compound, symmetry, theory, remark, result, lab value
Al4 As3 Sb1, Pmm2, GGA-PBE, doubtful, mean electronic relative permittivity 10.49, -
Cs2 F6 Pt1, Fm-3m, GGA-PBEsol, -, mean electronic relative permittivity 2.326; long-wavelength refractive index (mean over directions) 1.525; birefringence (extraordinary less ordinary index) 0.000, "Cs2 F6 Pt1 (P-3m1): refractive index 1.573 (single crystal, middle principal value)"
H4 Li2 Pt1, I4/mmm, GGA-PBEsol, -, mean electronic relative permittivity 4.815; long-wavelength refractive index (mean over directions) 2.194, -
K2 O7 Pb2 Si2, P-3, GGA-PBEsol, -, mean electronic relative permittivity 3.501; long-wavelength refractive index (mean over directions) 1.871; birefringence (extraordinary less ordinary index) -0.196, "K2 O7 Pb2 Si2 (hexagonal): refractive index 1.93 (at 589 nm, in the basal plane)"
rhombohedral BaTiO3, R3m, GGA-PBEsol, -, mean electronic relative permittivity 6.101; long-wavelength refractive index (mean over directions) 2.470; birefringence (extraordinary less ordinary index) -0.084, "BaTiO3 (P4mm): electronic permittivity 5.8 (from n squared), refractive index 2.365 (at 546 nm); BaTiO3 (tetragonal, P4mm): size of the birefringence 0.055 (single crystal, 298 K, negative, n_c - n_a = -0.055)"
Li8SeS3, Pm-3m, GGA-PBEsol, -, mean electronic relative permittivity 4.084; long-wavelength refractive index (mean over directions) 2.021; birefringence (extraordinary less ordinary index) 0.000, -
Al2 In1 O6 Sc1, R3, GGA-PBEsol, -, mean electronic relative permittivity 4.214; long-wavelength refractive index (mean over directions) 2.053; birefringence (extraordinary less ordinary index) -0.071, -
Ca1 Cd2 Mg2 O6 Zn1, Cm, r²SCAN, -, mean electronic relative permittivity 3.771; long-wavelength refractive index (mean over directions) 1.942, -
Lu1 O6 Sc1 Y2, R3, GGA-PBE, -, mean electronic relative permittivity 4.266; long-wavelength refractive index (mean over directions) 2.065; birefringence (extraordinary less ordinary index) -0.061, -
Li3 P1 S3 Se1, Cm, r²SCAN, -, mean electronic relative permittivity 4.115; long-wavelength refractive index (mean over directions) 2.029, -
Ga4 N6 Sc1 Y1, Cm, GGA-PBEsol, -, mean electronic relative permittivity 6.234; long-wavelength refractive index (mean over directions) 2.497, -
Ge1 Hf1 O8 Si2, C222, GGA-PBEsol, -, mean electronic relative permittivity 3.779; long-wavelength refractive index (mean over directions) 1.944, -
Bi1 I1 O1, Pnma, GGA-PBEsol, -, mean electronic relative permittivity 8.203; long-wavelength refractive index (mean over directions) 2.864, -
Br1 O3 Rb1, R3m, r²SCAN, -, mean electronic relative permittivity 2.736; long-wavelength refractive index (mean over directions) 1.654; birefringence (extraordinary less ordinary index) -0.133, -
ThGeO4, I41/amd, r²SCAN+D3(BJ), -, mean electronic relative permittivity 3.724; long-wavelength refractive index (mean over directions) 1.930; birefringence (extraordinary less ordinary index) 0.075, "refractive index 1.954 (at 589 nm, along c, polarizing microscope)"
Mg4 O8 Si1 Sn1, F-43m, GGA-PBEsol, -, mean electronic relative permittivity 3.394, -
Mg6 S2 Se1 Te3, P-62m, GGA-PBE, doubtful, mean electronic relative permittivity 7.430; long-wavelength refractive index (mean over directions) 2.726, -
SnPb3F8, Pm-3m, GGA-PBEsol, -, mean electronic relative permittivity 3.516; long-wavelength refractive index (mean over directions) 1.875; birefringence (extraordinary less ordinary index) 0.000, -
elpasolite Cs2AgInCl6, -, GGA-PBE, doubtful, mean electronic relative permittivity 3.647; long-wavelength refractive index (mean over directions) 1.910, -
As1 Li4 P3 Zn4, P-43m, GGA-PBE, doubtful, mean electronic relative permittivity 10.52; long-wavelength refractive index (mean over directions) 3.243, -
Al6 As1 P3 Sb2, C2, GGA-PBEsol, doubtful, mean electronic relative permittivity 9.992; long-wavelength refractive index (mean over directions) 3.161, -
S1 Te3 Zn4, P-43m, GGA-PBEsol, doubtful, mean electronic relative permittivity 8.609, -
Cs2 F6 Ga1 Li1, P-3m1, r²SCAN, -, mean electronic relative permittivity 2.176; long-wavelength refractive index (mean over directions) 1.475; birefringence (extraordinary less ordinary index) -0.007, -
Sr2ZrTiO6, Fm-3m, LDA, -, mean electronic relative permittivity 5.343; long-wavelength refractive index (mean over directions) 2.312; birefringence (extraordinary less ordinary index) 0.000, -